At the DFT-LDA level, Sn₃SiGe₄ (space group P4̄3m, No. 215) shows a S-wave velocity of the polycrystalline material of 2.739 km s⁻¹ and a Debye temperature from elastic constants of 307.1 K.

At the HSE06@PBE level, CsCdBr3 (space group P63/mmc) shows a theoretical Eg of 4.0 eV. In the lab, it shows an optical gap of 4.1 eV (experimental value quoted from earlier work).

At the r2SCAN+D3(BJ)-ATM level, an ultrathin sheet of ReMoS₄ (space group Pm, No. 6) (2-layer) shows an electronic DOS in a window of about ±0.2 eV centered on the Fermi energy of 0.511 states/eV per atom.

At the HSEsol level, SnCSi₁₄ (space group P4̄2m, No. 111) shows a theoretical largest energy gap near the Fermi level of 0.640 eV and a theoretical occupied-unoccupied gap of 0.640 eV.

At the rev-vdW-DF2 level, the neutral point defect V_S (site 2 of 4) in ReMo₂TaS₈ (space group Pmm2, No. 25) (24 atoms/cell) shows a theoretical largest energy gap near the Fermi level of 0.464 eV and a theoretical occupied-unoccupied gap of 0.464 eV.

According to DFT (PBEsol), the (001) surface of Ti2NbN3 (space group I4/mmm) (19.2 Å film) has a surface formation energy of 1.6 J/m².

According to DFT (PBE), a (101̄0) slab of AlTa (space group R3̄m, No. 166) (film thickness 6.7 Å) has an electronic DOS in a window of about ±0.2 eV centered on the Fermi energy of 0.845 states/eV per atom.

According to DFT (PBE), a neutral N vacancy (site 1 of 8) in GeSi5N8 (space group Pm) (28-atom cell) has an average nearest-neighbor outward relaxation at the defect site of -0.074 Å and a maximum displacement of a host atom from its unrelaxed position of 0.207 Å.